Calculated properties

When B at a substitutional site (B_Ge) in hexagonal-diamond germanium (on 1 of 48 sublattice sites) is calculated with HSE, the calculated widest gap near the Fermi level is 0.373 eV and the calculated gap between filled and empty levels is 0.000 eV.
When InFeB2O6 [R-3] is calculated with r²SCAN (remark: not the ground state), the lattice constant a is 4.739 Å and the lattice constant c is 15.00 Å.
When a neutral vacant Ge site (Vac_Ge) (site 4 of 5) in Ge5S2SeTe2 [P1] (50-atom supercell) is calculated with GGA-PBEsol (remark: doubtful: the result may have an error that comes from the set-up or the analysis), the mean outward shift of the defect site's first shell of neighbours is 0.392 Å.
When the (010) surface plane of BaHOBr [Pnma] (d_slab = 10.8 Å) is calculated with DFT-LDA, the ionization energy is 5.9 eV.
As measured, ZrP2O7 (Pbca) has a volume of 14.01 Å³/atom (diffraction). We ran r²SCAN on ZrP2O7 [Pnnm] and found that its volume is 16 Å³ per atom.
We ran PBEsol+DMFT on a 2D slab of PtV2Se6 [C2/m] (1-layer-thick film) and found that its largest lasting moment of a d shell in the paramagnet is 0.870 μB, its largest instantaneous moment of a d shell is 1.987 μB and its mass enhancement of the quasiparticles is 1.905.
When Se replacing S (Se_S) (site 2 of 3) in Rb2Ag4S3 [C2/m] (on 1 of 12 sublattice sites) is calculated with r2SCAN+SOC, the calculated widest gap near the Fermi level is 0.425 eV and the calculated gap between filled and empty levels is 0.425 eV.
As measured, bulk ZrO2 (monoclinic, P21/c) has a smallest direct gap of 5.3 eV (electron energy loss spectroscopy). When the (010) surface of ZrO2 [C2/m] (10.4 Å film) is calculated with GGA-PBEsol, the calculated smallest direct gap is 3.298 eV.
When a neutral vacant Cd site (Vac_Cd) (site 4 of 4) in MgCd4Zn3S8 [Pm] (32-atom supercell) is calculated with GGA-PBEsol (remark: doubtful: the moment doesn't fit the electron count, so bands are partly filled on this k-mesh), the calculated widest gap near the Fermi level is 1.317 eV and the calculated gap between filled and empty levels is 0.000 eV.
We ran GGA-PBEsol on NiCr2Te4 [I4_1/amd] and found that its density of states within about 0.4 eV of the Fermi level is 0.591 states/eV per atom, its spin polarisation near the Fermi level is 20.71 % and its largest spin moment on one atom is 2.842 μB.
When the (110) surface plane of Hf2VPt [P4/mmm] (d_slab = 6.9 Å) is calculated with r²SCAN, the work function is 4.0 eV.
When the (11-20) surface plane of InAsF6 [R-3] (d_slab = 7.6 Å) is calculated with r2SCAN+SOC, the ionization energy is 7.9 eV.